{"compound": "tetragonal Tl₂TiFCl₄", "space_group": "P4/mmm", "system": "neutral vacant Cl site (Va(Cl)), 32-atom cell, from the pure elements", "method": "PBEsol", "E_form [eV]": 3.13}
{"compound": "NbPd6Zn", "space_group": "P4/mmm", "system": "neutral Pd vacancy (next to 2 Nb, 8 Pd and 2 Zn), 32-atom cell, from the pure elements", "method": "r2SCAN-L", "remark": "doubtful: it includes the strain energy of another functional's geometry", "E_form [eV]": 1.61}
{"compound": "Tl2MnCl6", "space_group": "Fm-3m", "method": "LDA", "formation enthalpy [eV/atom]": -1.12}
{"compound": "(100)-oriented monoclinic Hf₂Zr₂Nb₃N₇ surface", "space_group": "C2/m", "system": "9.9 Å film", "method": "r²SCAN", "work function [eV]": 3.07}
{"compound": "orthorhombic TiSe", "space_group": "Pnma", "measured": "volume 17.56 Å³/atom (diffraction)", "method": "PET-MAD-S 1.6 (machine-learned potential)", "average volume per atom [Å3/atom]": 17.5}
{"compound": "rhombohedral MgPd₃In₃", "space_group": "R-3m", "system": "Pb incorporated on the In sublattice (Pb(In)), 1 in 12", "method": "LDA (VWN)", "density of states within about 0.4 eV of the Fermi energy [states/eV per atom]": 0.418}
{"compound": "tetragonal LiOH", "space_group": "P4/nmm", "system": "neutral native Li interstitial (Liᵢ), 48-atom cell, from the pure elements", "method": "HSE06+D3(BJ)", "remark": "doubtful: it includes the strain energy of another functional's geometry", "E_form [eV]": 1.14}
{"compound": "monoclinic HfS₂Cl₂", "space_group": "C2/m", "method": "MS2", "remark": "doubtful: it includes the strain energy of another functional's geometry", "formation enthalpy [eV/atom]": -1.46}